DFT results

yttrium monoxide (space group No. 216), -2% biaxial strain in the (110) plane | PBEsol | volume 17 Å³/atom
indium monosulfide (space group No. 216) | PBE+D3(BJ) | volume 30 Å³/atom [measured: InS (Pnnm): volume = 23.29 Å³/atom (diffraction)]
GeZr2O6 (space group No. 71) | MACE-MPA-0 (machine-learned potential) | volume 11 Å³/atom
Zr3Si5C8 (space group P-4), +1% biaxial strain in the (100) plane | LDA | volume 12 Å³/atom
Nb2TaN3 (space group No. 71), at 4 GPa | r2SCAN | volume 11 Å³/atom
CsSbI4 (space group No. 65) | PBEsol | volume 53 Å³/atom
AlGaIn2O6 (space group No. 146) | PBEsol | volume 11 Å³/atom
ZnPTe3 (space group No. 148) | rev-vdW-DF2 | volume 28 Å³/atom
wurtzite boron nitride, -0.8% biaxial strain in the (10-10) plane | PET-OMat-S (machine-learned potential) | volume 6 Å³/atom [measured: unstrained BN (F-43m): volume = 5.91 Å³/atom (diffraction)]
Pb3Si5 (space group No. 25) | r2SCAN | volume 27 Å³/atom
CdPbSe2 (space group No. 156) | PET-OMAD-S (machine-learned potential) | volume 33 Å³/atom
BaPbO3 (space group Imma), started as Imma | PBEsol | volume 16 Å³/atom [measured: volume = 15.44 Å³/atom (diffraction)]
InCuNi (space group No. 156) | SevenNet-l3i5 (machine-learned potential) | volume 15 Å³/atom
tungsten trioxide (space group No. 221), -1% biaxial strain in the (001) plane | PBE | volume 14 Å³/atom [measured: unstrained WO3 (P21/c): volume = 13.24 Å³/atom (diffraction)]
KBiO2 (space group R-3m) | PBE | volume 18 Å³/atom [measured: KBiO2 (C2/c): volume = 18.92 Å³/atom (diffraction)]
SiSn (space group No. 166) | PET-OMat-S (machine-learned potential) | volume 28 Å³/atom
Al2CaGe2 (space group No. 164) | LAK | volume 22 Å³/atom [measured: volume = 21.68 Å³/atom (293 K, diffraction)]
InTlCaN2 (space group No. 8) | PET-OMat-S (machine-learned potential) | volume 17 Å³/atom
WHfN2 (space group No. 123) | PBE | volume 11 Å³/atom
Si4C3Ge (space group No. 8), +1% uniaxial strain along [001] | PBEsol | volume 13 Å³/atom
indium antimonide-I | MACE-MPA-0+D3(BJ) (machine-learned potential) | volume 35 Å³/atom [measured: volume = 33.98 Å³/atom (diffraction)]
delafossite copper tantalum nitride, -2.4% biaxial strain in the (0001) plane | PBEsol | volume 12 Å³/atom [measured: unstrained CuTaN2 (R-3m): volume = 12.38 Å³/atom (293 K, diffraction)]
HZO (space group No. 59), at 8 GPa | BLYP | volume 11 Å³/atom
Al3Pt3BC (space group No. 38) | PBE | volume 15 Å³/atom